Simulation summary

We ran GGA-PBEsol on a film, in (11-20) orientation, of GaAlN2 (thickness ≈ 8 Å, In substituted for the outermost Ga) and found that its EA is 4.01 eV.
When InAlS3 in R3c is calculated with HSE06@PBE, the computed VBM–CBM gap is 2.64 eV.
We ran MACE-MPA-0 (machine-learned potential) on neutral N on the Al site in ScAlN2 in R-3m (28-atom supercell, referenced to the pure elements) and found that its formation enthalpy is 8.39 eV.
When the (110) surface of chalcopyrite AgGaS2 in I-42d (6.1 Å film) is calculated with PBE+D3(BJ), the computed VBM–CBM gap is 1.90 eV. When bulk AgGaS2 (I-42d) is measured, the band gap is 2.7 eV.
We ran revPBE+D3(BJ) on Cd5HgS3Te3 in Pm and found that its m_h* (harmonic average over directions) is 0.165 m0.
We ran r²SCAN on ThAl2 in Fd-3m and found that its lattice parameter a is 8.036 angstrom.
When Mn3Fe2RuAs3 in Amm2 is calculated with PBE+rVV10L, the mean density of states in a window of roughly ±0.4 eV centred on E_F is 0.571 states/eV per atom, the spin polarization around the Fermi energy is -35.73 % and the maximum local spin moment is 3.234 μB.
When a neutral In-on-Al antisite in In2GaAlO6 in R3 (40-atom cell) is calculated with GGA-PBEsol, the mean outward NN displacement Δr around the defect is 0.167 angstrom and the maximum displacement of a host atom from its unrelaxed position is 0.206 angstrom.
We ran r²SCAN on NbC(10-10) surface in P6_3/mmc (t_film = 10.8 Å) and found that its workfunction is 3.55 eV. Experiment gives NbC (Fm-3m) a work function of 4.02 eV (298 K).
When C replacing N in Ga4PN3 in P-43m (1-in-12 replacement) is calculated with r²SCAN, the computed ε(lowest unoccupied) − ε(highest occupied) is 0.000 eV.
We ran GGA-PBE on the (110) surface of CuSn4 in Ccce (11.4 Å film) and found that its average distance from each atom to its closest neighbor is 2.701 angstrom, its z_max − z_min of the slab's atomic positions is 10.35 angstrom and its minimum interatomic distance is 2.666 angstrom.
When a (110) film of NiAl (about 12 Å thick, with Fe for the outermost Al) is calculated with GGA-PBEsol, the computed VBM–CBM gap is 0.00 eV.
When In3Ga3Se2Te4 in Cm is calculated with PET-OMat-S+D3(BJ) (machine-learned potential), the Hill-averaged shear modulus G_H is 13.00 GPa, the Hill Young's modulus E_H is 32.67 GPa and the Poisson's ratio from the Hill-averaged bulk and shear moduli is 0.256.
When MgMn6Sn3Ge3 in P-6m2 is calculated with WC, the mean density of states in a window of roughly ±0.4 eV centred on E_F is 0.602 states/eV per atom, the spin polarization around the Fermi energy is -15.80 % and the maximum local spin moment is 2.369 μB.
We ran GGA-PBE on a 2D slab of WMoS4 and found that its EA is 4.15 eV.
We ran HSE06@PBE on matlockite-type PbFBr(100) surface (t_film = 8.3 Å) and found that its computed minimum direct energy gap is 4.327 eV.
When PdF4 in I4_1md is calculated with HSE06@PBE, the computed VBM–CBM gap is 2.82 eV.
When alpha-Si3N4 is calculated with PBE+D3, the computed largest energy gap near the Fermi level is 4.630 eV and the computed ε(lowest unoccupied) − ε(highest occupied) is 4.630 eV. Measurements on Si3N4 (P31c) find an optical gap of 5.6 eV (powder, diffuse reflectance edge).
We ran GGA-PBE on a neutral Ge interstitial in Ca3Al2Ge2 in Immm (35-atom supercell, referenced to the pure elements) and found that its formation enthalpy is 1.04 eV.
We ran GGA-PBE on Cd2SeS in P4/mmm and found that its bulk modulus B is 66 GPa.
When KLaTi2O6(100) surface in I-42m (t_film = 10.9 Å) is calculated with MACE-MPA-0 (machine-learned potential), the E_surf is 0.71 J m-2.
When a neutral S vacancy (site 4 of 10) in Hf2ZrNb2S10 in P1 (30-atom cell, from the pure elements) is calculated with MACE-MPA-0 (machine-learned potential) (remark: doubtful: it includes the strain energy of another functional's geometry), the formation enthalpy is 2.54 eV.
When P substituting for C (site 2 of 5) in TiSi4C5 in R3m (1 in 20) is calculated with GGA-PBE, the computed largest energy gap near the Fermi level is 1.198 eV and the computed ε(lowest unoccupied) − ε(highest occupied) is 0.000 eV.
We ran GGA-PBE on the (010) surface of Zn4SSeTe2 in Cm (10.4 Å film) and found that its EA is 3.72 eV.